Computed values

Task: estimate the vdW-DF-cx result for the Ba2In (100) surface (Pnma) (thickness t = 7.8 Å).
Answer: work function Φ 0.87 eV

Task: estimate the BEEF-vdW result for the Pb_Pt defect in L12 TiPt3 (on 1 of 24 sublattice sites).
Answer: DOS near EF (about ±0.4 eV) 0.992 states/eV per atom

Q: What does PBEsol give for Ba3Au2In7 (C2/m)?
A: The unit cell dimension a is 10.83 angstrom, the unit-cell edge length b is 6.254 angstrom and the c lattice constant is 10.30 angstrom.

Task: estimate the PET-MAD-S 1.6+D3(BJ) (machine-learned potential) result for the Sn_Ga defect (site 3 of 5) in Ga5P4Sb (Cm) (on 1 of 15 sublattice sites).
Answer: ΔE_sub 1.09 eV

Task: estimate the PBEsol result for the Li_Ag defect in Ag4In (I4/m) (dopant: Li, 25%).
Answer: DOS near EF (about ±0.4 eV) 0.270 states/eV per atom

Task: estimate the r2SCAN result for the Te_Cl defect in Cs2NbClI5 (I4mm) (on 1 of 4 sublattice sites).
Answer: ΔE_sub 1.58 eV

Q: What does PBEsol+SOC give for U2N2Te (I4/mmm)?
A: The DOS near EF (about ±0.2 eV) is 1.561 states/eV per atom, the largest local magnetic moment (spin contribution) is 1.573 μB and the magnitude of the largest atomic orbital magnetic moment is 1.749 μB.

Task: estimate the MACE-MPA-0 (machine-learned potential) result for a neutral Ru vacancy (next to 8 Ti) in Ti2Ru3Ga (P4/mmm) (24-atom cell, from the pure elements).
Answer: defect formation energy 2.89 eV

Q: What does PBEsol give for Mo5WGe6Si6 (Amm2)?
A: The atomic volume is 14.1 Å3/atom.

Task: estimate the rev-vdW-DF2 result for the (11-20) surface of CdZn2Se2Te (P3m1) (4.2 Å film).
Answer: ionisation energy 5.70 eV

Task: estimate the PET-OMAD-S (machine-learned potential) result for WRh3 (Pm-3m).
Answer: atomic volume 13.9 Å3/atom
When WRh3 (P63/mmc) is measured, the volume is 14.00 Å³/atom (diffraction).

Q: What does PBEsol give for Ti substituting for V in NaCaVO4 (Cmcm) (1 in 4)?
A: The ΔE_sub is 1.51 eV.

Q: What does HSE06 give for the (0001) surface of Ru4Rh3 (P63/m) (10.7 Å film) (remark: doubtful: it includes the strain energy of another functional's geometry)?
A: The surface energy γ is 2.75 J m-2.

Q: What does PBEsol give for the W_Ti defect (site 4 of 5) in Ti5VC2N4 (Cm) (on 1 of 15 sublattice sites)?
A: The ΔE_sub is 3.41 eV.

Q: What does PBEsol give for a neutral Zn-on-Zr antisite in ZrAgZn2 (P4/mmm) (32-atom cell)?
A: The DOS near EF (about ±0.4 eV) is 0.504 states/eV per atom.

Q: What does r2SCAN give for CsNiC2N2Br (I4/mmm)?
A: The atomic volume is 20.9 Å3/atom.

Task: estimate the LDA result for a two-dimensional crystal of V2Sn2S3Se5 (Cm) (2-layer slab) (remark: doubtful).
Answer: work function Φ 5.82 eV

Task: estimate the PBEsol result for the NaHgSe (010) surface (C2/m) (thickness t = 5.4 Å).
Answer: electron affinity 2.93 eV

Q: What does HSE06 give for the Mg_Sr defect in infinite-layer SrCuO2 (on 1 of 8 sublattice sites)?
A: The DOS near EF (about ±0.4 eV) is 0.154 states/eV per atom.

Q: What does BLYP give for the Ni2CuSb (110) surface (Fm-3m) (thickness t = 10.4 Å)?
A: The DOS near EF (about ±0.2 eV) is 0.810 states/eV per atom.

Task: estimate the PET-OMat-S (machine-learned potential) result for CaAuGa (Imm2).
Answer: VRH shear modulus G 24.05 GPa, E_VRH 63.49 GPa, isotropic Poisson ratio (VRH) 0.320, longitudinal wave velocity of the polycrystalline aggregate 3.433 km s⁻¹, transverse wave speed cT in a polycrystalline solid 1.767 km s⁻¹ and Debye temperature derived from elastic moduli 210.1 K

Task: estimate the optB86b-vdW result for the Se_Cl defect (site 2 of 3) in alpha-technetium trichloride (on 1 of 18 sublattice sites).
Answer: net μ_spin per cell 0.953 μB and largest local magnetic moment (spin contribution) 0.235 μB

Task: estimate the r2SCAN result for the V_Zn⁰ defect in BaMgAu2Zn2 (C2/m) (24-atom host supercell).
Answer: average outward displacement of the defect's nearest neighbors -0.027 angstrom and maximum host-atom displacement 0.116 angstrom

Task: estimate the LDA result for the (101) face of manganese aluminum (MnAl) (P4/mmm) (thickness t = 8.5 Å).
Answer: DOS near EF (about ±0.2 eV) 0.773 states/eV per atom, spin polarization near EF -44.50 % and largest local magnetic moment (spin contribution) 3.080 μB

Q: What does r2SCAN give for MgSc2Ge2 (P4/mbm)?
A: The unit cell dimension a is 6.970 angstrom and the c lattice constant is 3.972 angstrom.

Task: estimate the PBEsol result for Ca5Mg3C16 (Fmmm).
Answer: electron band mass 0.47 mₑ

Q: What does HSE06 give for the (001) face of strontium selenate (SrSeO4) (I4_1/a) (thickness t = 6.1 Å)?
A: The calculated E_gap is 5.83 eV.

Task: estimate the HSE06 result for the Au_Cd defect in CdHg3S4 (Pmn2_1) (on 1 of 4 sublattice sites) (remark: doubtful).
Answer: net μ_spin per cell 0.256 μB and largest local magnetic moment (spin contribution) 0.062 μB

Task: estimate the r2SCAN result for the Zn_Y⁰ defect (8-fold site) in Y4FeZn3 (P4/mmm) (32-atom host supercell) (remark: doubtful).
Answer: net μ_spin per cell 7.426 μB

Task: estimate the r2SCAN+SOC result for As substituting for Se (site 4 of 6) in a sheet of PdZrWSe6 (1 in 18) (remark: doubtful: it includes the strain energy of another functional's geometry).
Answer: ΔE_sub 0.59 eV

Task: estimate the PBEsol result for Na2LiMoO3F3 (R3).
Answer: calculated density 3.401 g/cm3, mean distance to the closest neighbouring atom 1.970 angstrom, unit cell dimension a 5.332 angstrom, c lattice constant 15.10 angstrom, average distance from Na to its 6 nearest neighbors 2.339 angstrom and average distance from Li to its 6 nearest neighbors 2.124 angstrom

Q: What does MS-B86bl give for Mg2LaAg (F-43m)?
A: The DOS near EF (about ±0.4 eV) is 0.592 states/eV per atom.